Calculated properties

With PBE+D3, we obtain for orthorhombic MgZn<sub>2</sub>O<sub>3</sub> (010) (Imm2) (slab thickness = 19.6 Å) an EA of 4.6 eV.
Calculations on an isolated sheet of alpha-germanium selenide (Pnma) (1 monolayer) with SCAN yield an EA of 3.4 eV. Experimentally, GeSe (Pnma) has an electron affinity of 4.27 eV (ionisation energy less the band gap).
Calculations on rhombohedral ordered In<sub>0.2</sub>Ga<sub>0.8</sub>P<sub>0.6</sub>As<sub>0.4</sub> (11-20) (R3m) (slab thickness = 4.0 Å) with rev-vdW-DF2 yield an EA of 3.7 eV.
Calculations on rhombohedral ordered Si<sub>0.5</sub>Ge<sub>0.5</sub> (0001) (R-3m) (H-terminated 12.9 Å slab) with DFT-LDA yield an EA of 3.9 eV.
With DFT-LDA, we obtain for the (010) surface of Al2In2BP5 (Cm) (7.7 Å film) an EA of 4.4 eV.
With HSE, we obtain for tetragonal germanium (001) (P4<sub>3</sub>2<sub>1</sub>2) (H-terminated 7.1 Å slab) an EA of 3.5 eV.
Calculations on an isolated sheet of 3R-MoSSe (R3m) (1 monolayer) with DFT-LDA (remark: doubtful) yield an EA of 3.8 eV.
Calculations on a sheet of ZnGeBr6 (R3) (1 layer) with HSE06@PBE yield an EA of 5.3 eV.